Computed values

Compound	Space group	Case	observed	Functional	Remark	Result
Ba2FeTaO6	P4/mmm	+2.4% uniaxial strain along [100]	-	MACE-MPA-0 (machine-learned potential)	not the ground state	volume 14.1 Å³ per atom
Ag2CoSn	Pm	no spin	-	GGA-PBEsol	-	lattice constant a 5.400 Å; lattice constant b 4.342 Å; lattice constant c 5.529 Å; density 10.08 g/cm³; mean distance to the nearest neighbour 2.638 Å
MgNi$_{2}$Ge$_{2}$O$_{8}$	P$\bar{3}$c1	-	-	PBE+U	-	net magnetic moment 0.00 μB per atom
Fe$_{4}$Co intermetallic	Fmmm	+2% strain along [010], no Poisson relaxation	-	MEAM (force field)	-	energy relative to the unstrained cell 4.408 meV/atom; uniaxial stress, positive in tension 5.964 GPa
GaAlN2	P3m1	-	-	GGA-PBEsol	-	elastic Debye temperature 728.0 K
InAlP$_{2}$ (indium aluminum phosphide)	P3m1	+1% biaxial strain parallel to (0001), zero out-of-plane strain	In0.5Al0.5P (zincblende random alloy, F-43m): smallest direct gap = 2.6 eV (film, low-temperature optical absorption)	GGA-PBE	-	calculated band gap 1.23 eV
In$_{3}$GaSe$_{3}$S	P3m1	+2.25% shear, axes [1$\bar{1}$00] and [0001]	-	HSE06 hybrid DFT	-	calculated smallest direct gap 1.326 eV
NaV4Cr3O12	P1	-	-	PBE+U	-	net magnetic moment 0.75 μB per atom
Ag3VO4	C2/c	-0.75% biaxial strain in the (001) plane	-	GGA-PBEsol	-	lowest optical phonon at the zone centre (negative if imaginary) 41.95 cm⁻¹
TaWO$_{4}$ (tantalum tungsten oxide)	Cmmm	-	-	revPBE	-	volume 11.8 Å³ per atom
Sn2STe	P4/mmm	on the lattice of Pb2STe	-	GGA-PBEsol	-	calculated band gap 0.00 eV
AuCuSn2	Pnnm	+1% uniaxial strain along [010]	-	MACE-MPA-0 (machine-learned potential)	-	volume 21.7 Å³ per atom